| Formula | Space group | Case | Method | Remark | Result | observed |
|---|---|---|---|---|---|---|
| La-Zn-Ga compound LaZnGa2 | R-3m, #166 | using the LaAuGa2 cell parameters | r²SCAN | without LO-TO splitting | highest zone-center phonon frequency 182 cm⁻¹ | - |
| Sr2LiSi (strontium lithium silicide) | Amm2, #38 | - | r²SCAN | - | formation energy -0.2 eV per atom | - |
| dimanganese arsenide (Mn2As) | P4/nmm, #129 | +3% [100] uniaxial strain | r²SCAN | - | lowest optical phonon at the zone centre (negative if imaginary) 88.94 cm⁻¹ | - |
| AlGaS2Te | Cc, #9 | - | r2SCAN+D4 | doubtful | hole mass (harmonic mean over directions) 1.728 m_e | - |
| Fe-In-Al compound FeInAl2 | I4/mmm, #139 | - | r²SCAN | doubtful; without LO-TO splitting | highest zone-center phonon frequency 296 cm⁻¹ | - |
| TiV2CN2 | P3m1, #156 | using the TiW2CN2 cell parameters | r2SCAN+rVV10 | doubtful: the cells may be in different spin or electronic states, so their differences needn't come from the stated change | density of states within about 0.2 eV of the Fermi level 0.381 states/eV per atom | - |
| TiMo3S2Se6 | P3m1, #156 | - | HSE06+D3(BJ) | - | volume 19 Å³ per atom | - |
| HfSi | F-43m | - | r²SCAN | - | density 6.200 g/cm³; mean distance to the nearest neighbour 2.619 Å; lattice constant a 6.049 Å; shortest distance from Hf to another atom 2.619 Å | HfSi (FeB type, Pnma): density = 10.27 g/cm³ |
| CuAu-ordered GaAs0.5Sb0.5 | - | - | PET-OMAD-S (machine-learned potential) | - | formation energy -0.2 eV per atom | - |
| YAgAs (yttrium silver arsenide) | P-6m2, #187 | - | SCAN | doubtful: it includes the strain energy of another functional's geometry | formation energy -0.8 eV per atom | - |
| rubidium hexafluoroiridate(V) (RbIrF6) | R-3m, #166 | using the KIrF6 cell parameters | HSE06 | - | computed band gap 1.9 eV | - |
| rhombohedral bismuth iron oxide | - | -1% equibiaxial strain in (10-10) | AM05 | - | largest spin moment on one atom 3.628 μB | BiFeO3 (R3c): ordered moment = 3.9 μB (for Fe, give or take 0.2, including the spin that spreads onto neighbouring oxygen, at 5 K, by inelastic neutron scattering, on a single crystal) |
| Y-Sc-Ir-Zn compound YScIrZn | F-43m, #216 | - | PBEsol+SOC | - | density of states within about 0.2 eV of the Fermi level 0.557 states/eV per atom; mean Fermi velocity 4.969 10⁵ m/s | - |
| In2SnS (indium tin sulfide) | I-42d, #122 | - | PET-OMat-S (machine-learned potential) | - | volume 32 Å³ per atom | - |
| wurtzite indium monobismuthide | - | - | TM | - | density of states within about 0.2 eV of the Fermi level 0.053 states/eV per atom; energy relative to the P4/nmm structure 177.6 meV/atom | - |
| zinc carbodiimide (ZnCN2) | R-3m, #166 | - | evGW0@r2SCAN | - | computed smallest direct gap 5.194 eV | - |